Computed values

| Crystal | Symmetry | System | Functional | Remark | Result | measured |
|---|---|---|---|---|---|---|
| thortveitite-type Y2Si2O7 | - | +2.25% [010]/[100] shear strain | PBEsol0 | - | calculated smallest direct gap 7.140 eV | - |
| K2SbNbO6 | Pmm2 | -3% biaxial strain in the (100) plane, other dimensions held | r2SCAN meta-GGA | doubtful | hole mass (harmonic mean over directions) 1.214 m_e | - |
| CaLaRu2O6 | Fm-3m | - | SevenNet-l3i5 (machine-learned potential) | - | shear modulus (Hill average) 46.05 GPa; Young's modulus (Hill average) 126.5 GPa; elastic constant C11 253.9 GPa; elastic constant C12 122.8 GPa; elastic constant C44 36.24 GPa; Poisson's ratio (Hill average) 0.373 | - |
| AgYOS | Pmm2 | - | HSEsol | - | calculated band gap 1.6 eV | - |
| SnSe2 | I-42d | using the SnS2 cell parameters | DFT (PBEsol) | doubtful | static dielectric constant 16 | unstrained SnSe2 (P-3m1): static permittivity 10 (along c, infrared reflectivity) |
| MgO | P4_2/mnm | -2% uniaxial strain parallel to [001] | DFT (PBE) | - | volume 13 Å³/atom | unstrained MgO (Fm-3m): volume 9.33 Å³/atom (diffraction) |
| rock salt YAs | - | - | DFT (PBEsol) | without LO-TO splitting | highest zone-center phonon 189 cm-1 | - |
| Ca4Al6O13 | I-43m | - | DFT (PBE) | - | lattice constant a 8.874 Å; density 2.520 g/cm³; mean distance to the nearest neighbour 1.885 Å; shortest distance from Al to its first shell of neighbours 1.771 Å; longest distance from Al to its first shell of neighbours 1.771 Å | a = 8.821 Å (powder diffraction), density 2.5 g/cm³ (sodalite type, single crystal, directly measured density) |
| Mn3Ni3Sn2 | Pm | - | MACE-MPA-0 (machine-learned potential) | - | formation energy -0.1 eV/atom | - |
| Cs2Te | P6_3/mmc | - | HSE06@PBE | - | calculated smallest direct gap 2.812 eV | Cs2Te (Pnma): band gap 3.3 eV |
| TiS2 | P-3m1 | +3% equibiaxial strain in (0001) | PBE+D3(BJ) | - | lowest optical phonon at the zone centre (negative if imaginary) 137.2 cm⁻¹ | - |
| In2PbP2 | Cmcm | uniaxially strained by +1.6% along [100], zero transverse strain | PET-OMat-S (machine-learned potential) | - | energy relative to the unstrained cell 1.947 meV/atom; uniaxial stress, positive in tension 1.466 GPa | - |
| Ga5AlP4As2 | Cm | -4.5% equibiaxial strain in (100) | GW (G₀W₀@PBE) | - | calculated band gap 1.5 eV | - |
| ordered NiGe0.125Si0.875 | Pm | -3% equibiaxial strain in (100) | r2SCAN meta-GGA | - | volume 12 Å³/atom | - |
| Cd2PI | R3m | -1.5% equibiaxial strain in (0001) | PBE+D3 | - | energy relative to the unstrained cell 4.595 meV/atom; mean in-plane stress, positive in tension -1.525 GPa | - |
| LiNbO2S | Cc | +2.25% equibiaxial strain in (001) | DFT (PBEsol) | - | volume 14 Å³/atom | - |
| Ca2WMoO8 | C2 | - | PET-MAD-S 1.6+D3(BJ) (machine-learned potential) | - | bulk modulus 78 GPa | - |
| Na4SeSO8 | F222 | -3.6% uniaxial strain parallel to [100] | r2SCAN meta-GGA | - | volume 13 Å³/atom | - |
| YNiC2 | Amm2 | - | r2SCAN meta-GGA | doubtful: it includes the strain energy of another functional's geometry | formation energy -0.5 eV/atom | - |
| TiSi | Cmmm | +1% uniaxial strain parallel to [100] | DFT (PBE) | - | lowest optical phonon at the zone centre (negative if imaginary) 139.5 cm⁻¹ | - |
| HfZrTi2O8 | I-4 | - | DFT (PBE) | - | static dielectric constant 30 | - |
| CoCu3 | Pmmm | - | PET-OMat-S (machine-learned potential) | - | bulk modulus 154 GPa | - |
| ThP | Pm-3m | - | r2SCAN meta-GGA | - | density of states within about 0.2 eV of the Fermi level 0.736 states/eV per atom; mean Fermi velocity 5.158 10⁵ m/s | - |
| Fe2Ni3 | P-3m1 | - | WC | - | calculated band gap 0.0 eV | - |